Calculated properties

Within GGA-PBEsol, hexagonal AlPd₂Y [P6₃/mmc, no. 194] is found to have a volume of 18 Å³ per atom.

Within r2SCAN+D3(BJ)+SOC, tetragonal SnZnNa₂S₄ [I4̄2m, no. 121] is found to have a volume of 24 Å³ per atom.

MgBeGe2As4 [I-4] was studied in GGA-PBEsol, where its volume equals 22 Å³ per atom.

In the lab, ScSi2 (P6/mmm) shows a volume of 15.02 Å³/atom (diffraction). ScSi2 [Cmcm] was studied in r2SCAN meta-GGA, where its volume equals 17 Å³ per atom.

rhombohedral In₂Bi₂S [R3̄m, no. 166] was studied in r2SCAN meta-GGA, where its volume equals 28 Å³ per atom.

Within PBEsol+D3(BJ), rhombohedral SnGa₂I₆ [R3, no. 146] is found to have a volume of 35 Å³ per atom.

orthorhombic Sc₂CsF₇ [Cmmm, no. 65] was studied in GGA-PBEsol, where its volume equals 15 Å³ per atom.

Within GFN1-xTB (tight binding), rhombohedral GeSiC₂ [R3m, no. 160] (+0.5% uniaxial strain along [0001]) is found to have a volume of 12 Å³ per atom.

Within r2SCAN-L, tetragonal SnPd₂SrP [I4mm, no. 107] is found to have a volume of 21 Å³ per atom.

Within r2SCAN meta-GGA, rhombohedral Al₅N₂As₃ [R3m, no. 160] is found to have a volume of 17 Å³ per atom.

Within DFT-LDA, monoclinic Zn₃SSeTe [Cm, no. 8] is found to have a volume of 22 Å³ per atom.

When unstrained SiS2 (I-42d) is measured, the volume is 21.34 Å³/atom (diffraction). Within r2SCAN+D3(BJ), CdI2-type SiS₂ (+1% uniaxial strain along [11-20]) is found to have a volume of 18 Å³ per atom.

Within GAM, rhombohedral Al₅In₂P₄As₃ [R3m, no. 160] is found to have a volume of 23 Å³ per atom.

K2AuBr2Cl2 [Cmmm] (-1.5% biaxial strain in the (001) plane) was studied in PET-OMAD-S (machine-learned potential), where its volume equals 30 Å³ per atom.

Within PET-OMAD-S (machine-learned potential), rhombohedral Zn₂Pb₃SeTe₄ [R3m, no. 160] is found to have a volume of 35 Å³ per atom.

Within BEEF-vdW, orthorhombic CdAg₂SiS₂Se₂ [Fmm2, no. 42] is found to have a volume of 25 Å³ per atom.

Within HSE06 hybrid DFT, cubic Cd₅Y [F4̄3m, no. 216] is found to have a volume of 24 Å³ per atom.

Within GGA-PBEsol, Nb2B3 [Imm2] is found to have a volume of 11 Å³ per atom.

Within PET-OMat-S (machine-learned potential), tetragonal Cu₃Ti₅ [P4̄m2, no. 115] is found to have a volume of 15 Å³ per atom.

Within DFT-LDA, BaZn2Al [R-3m] is found to have a volume of 23 Å³ per atom.

orthorhombic Bi₂O₂S [Pnnm, no. 58] (at 16 GPa) was studied in PET-OMAD-S+D3(BJ) (machine-learned potential), where its volume equals 15 Å³ per atom.

Experiment gives unstrained CaSiO3 (P-1) a volume of 13.26 Å³/atom (diffraction). Within DFT-LDA, davemaoite (CaSiO₃) [Pm3̄m, no. 221] (+1.5% biaxial strain in the (110) plane) is found to have a volume of 9 Å³ per atom.

AlB2N2P [I-4m2] (at 5 GPa) was studied in r2SCAN meta-GGA, where its volume equals 9 Å³ per atom.

Within HSE12, rhombohedral Al₂GaBSb₄ [R3m, no. 160] is found to have a volume of 26 Å³ per atom.